* CdSnSbAs (space group Cc): the study of doping limits (r2SCAN+rVV10, against HSE06's band edges) n-type doping limit below the conduction-band bottom -0.58 eV, p-type doping limit above the valence-band top -0.13 eV
* indium(II) sulfide (InS) (space group Pnnm): HSE06 computed least direct gap 2.55 eV, computed band gap with spin-orbit coupling 2.22 eV [measured: smallest direct gap = 2.45 eV (single crystal, 290 K, electroreflectance), band gap = 1.9 eV (orthorhombic)]
* ordered W₀.₁₂₅Mo₀.₈₇₅F₆ (space group Im3̄m): HSE06+D3 net moment 0.0 μB per atom
* Ti5WC6 (space group C2/m), (131) surface: RPBE (remark: on (131), O next to Ti, H to C and Ti) barrier to splitting gaseous H2O in RPBE 0.25 eV, barrier to splitting adsorbed H2O in RPBE 0.51 eV, transition-state energy for splitting H2O in RPBE 0.25 eV